Simulation summary

According to PBEsol, PbSnS₂ (No. 166) has a cell length a of 4.116 Å, a lattice constant c of 20.17 Å, a calculated density of 6.565 g/cc, an avg. NN distance r_NN of 2.894 Å and a minimum interatomic distance of 2.877 Å. In experiments on PbSnS2 (teallite, Pnma), the density is 6.36 g/cm³. According to PET-MAD-S 1.6 (machine-learned potential), ordered AlAs₀.₇₅P₀.₂₅ (No. 215) has a v_L (polycrystal) of 6.099 km/s, a v_t (polycrystal) of 3.510 km/s and a θ_D from the mean sound velocity of 412.2 K. At the PBEsol level, a (010)-oriented surface of Ti₂Al₂CN (No. 44) (4.2-Å-thick slab) shows an avg. NN distance r_NN of 2.047 Å, a film thickness measured between the outermost atomic centers of 2.387 Å and a minimum interatomic distance of 2.012 Å. At the PBEsol level, a (100)-oriented surface of W₂Mo₅ (No. 12) (14.0-Å-thick slab) shows a surface energy per unit area of 3.68 J/m². At the LDA level, a slab cut parallel to the (100) plane of ordered Sn₀.₅Si₀.₅ (with a thickness of about 11 Å) shows a calculated band gap of 0.00 eV. According to WC, C-site Se in Hf₄C₃N (No. 221) (1/12 substitution) (remark: doubtful: the k-mesh, or the interpolation on it, may be too coarse) has an electronic density of states near the Fermi level (within about 0.4 eV) of 0.198 states/eV per atom. According to PBEsol, a (010)-oriented surface of copper dialuminide (No. 65) (5.8-Å-thick slab) has an avg. NN distance r_NN of 2.629 Å, a film thickness measured between the outermost atomic centers of 4.237 Å and a minimum interatomic distance of 2.565 Å. At the r²SCAN level, ZnCd₃Se₄O₁₂ (No. 2) (remark: doubtful: it includes the strain energy of another functional's geometry) shows a formation energy of -1.15 eV/atom. At the PW91 level, N substituting for C (next to 1 Nb and 3 Si) in NbSi2C3 (P3m1) (1 in 12) shows an electronic density of states near the Fermi level (within about 0.4 eV) of 0.370 states/eV per atom. At the HSE06@PBE level, a slab cut parallel to the (001) plane of sodium thiophosphate (~14 Å thick, indexed on the ordered crystal's axes, outermost S replaced by Te) shows a calculated band gap of 2.57 eV. According to vdW-DF-C09, BaZrAl₄Si₃Ge (No. 6) (remark: doubtful: the k-mesh, or the interpolation on it, may be too coarse) has an electronic density of states near the Fermi level (within about 0.4 eV) of 0.366 states/eV per atom. At the PBEsol level, Ni (Fm-3m) shows an electronic density of states near the Fermi level (within about 0.2 eV) of 1.618 states/eV per atom, an avg. Fermi velocity v_F of 2.964 10⁵ m/s, a spin polarization near the Fermi level of -79.58 % and a largest single-site spin moment (m_max) of 0.708 μB. Measurements on it find an ordered moment of 0.6 μB (fcc, for Ni, 0 K, neutron diffraction). At the r2SCAN+D3(BJ)-ATM+SOC level, a (11-20)-oriented surface of AuCuSn₂ (No. 149) (11.0-Å-thick slab) (remark: doubtful: it includes the strain energy of another functional's geometry) shows a surface energy per unit area of 0.90 J/m². According to MACE-MPA-0 (machine-learned potential), In₅GaSb₂As₄ (No. 6) has a v_t (polycrystal) of 1.913 km/s and a θ_D from the mean sound velocity of 203.5 K. At the r²SCAN level, ordered Sn₀.₅Ge₀.₅ (No. 156) shows an electronic density of states near the Fermi level (within about 0.4 eV) of 0.117 states/eV per atom. At the HSE06@PBE level, a sheet of GaS (R-3m) (2 layers) shows a calculated minimum direct band gap of 2.976 eV. When GaS (3-layer polytype, R-3m) is measured, the band gap is 2.55 eV (film, room-temperature photoluminescence). According to rev-vdW-DF2, a (11-20)-oriented surface of TiTaSi₂ (No. 166) (3.6-Å-thick slab) (remark: doubtful: it includes the strain energy of another functional's geometry) has a surface energy per unit area of 1.99 J/m². According to PBEsol, CuNiSe₂ (No. 156) has an atomic volume of 18.0 Å³ per atom. According to SevenNet-0 (machine-learned potential), Sn₂SiGeO₈ (No. 1) has a bulk modulus B of 18 GPa. According to PBE, BeZnO₂ (No. 156) has a cell length a of 2.967 Å and a lattice constant c of 5.010 Å. At the PBEsol level, a (100)-oriented surface of LaCu₂Si₂ (No. 139) (6.2-Å-thick slab) (remark: doubtful) shows an electronic density of states near the Fermi level (within about 0.2 eV) of 0.614 states/eV per atom. At the optB88-vdW level, a (10-10)-oriented surface of ZrTa₂C₃ (No. 164) (8.3-Å-thick slab) (remark: doubtful: it includes the strain energy of another functional's geometry) shows a surface energy per unit area of 3.90 J/m². According to HSEsol, a (001)-oriented surface of rutile hafnium oxide (No. 136) (8.1-Å-thick slab) has an IP of 6.39 eV. According to SevenNet-l3i5+D3(BJ) (machine-learned potential), a (110)-oriented surface of zinc-blende magnesium telluride (11.5-Å-thick slab) has a surface energy per unit area of 0.45 J/m². According to PET-MAD-S 1.6+D3(BJ) (machine-learned potential), Rb8SeS3 (Pm-3m) has an atomic volume of 39.0 Å³ per atom. According to PBEsol, MgCd₂O₃ (No. 156) has a cell length a of 3.438 Å, a lattice constant c of 8.655 Å, a calculated density of 5.569 g/cc, an avg. NN distance r_NN of 2.081 Å and a minimum interatomic distance of 1.949 Å. According to PBEsol, a (11-20)-oriented surface of In₄AlP₄As (No. 160) (4.1-Å-thick slab) has a surface energy per unit area of 0.55 J/m². At the PBEsol level, Ta-site Mo in C15 TaV₂ (No. 227) (1/8 substitution) (remark: doubtful) shows an electronic density of states near the Fermi level (within about 0.4 eV) of 0.914 states/eV per atom. According to r²SCAN, a neutral Ge monovacancy (site 4 of 5) in ordered Sn₀.₅Ge₂.₅N₄ (No. 6) (28-atom supercell) (remark: doubtful) has a largest single-site spin moment (m_max) of 0.654 μB. According to HSE06@PBE, a (001)-oriented surface of bismuth phosphate (No. 63) (7.2-Å-thick slab) has a calculated band gap of 5.53 eV. Experimentally, bulk BiPO4 (phase not stated) has a band gap of 3.7 eV. At the PBE+D4 level, a (11-20)-oriented surface of ordered In₀.₅Al₀.₅N (No. 156) (8.3-Å-thick slab) shows a calculated band gap of 1.06 eV. When In0.5Al0.5N (alloy, wurtzite, P63mc) is measured, the optical gap is 2.56 eV (film, sputtered on sapphire, degenerate n-type 10^20-10^21 cm-3, Burstein-Moss shifted). At the r2SCAN+rVV10 level, a (001)-oriented surface of ordered Ta₀.₆Nb₀.₄ (No. 12) (5.1-Å-thick slab) shows a calculated band gap of 0.00 eV.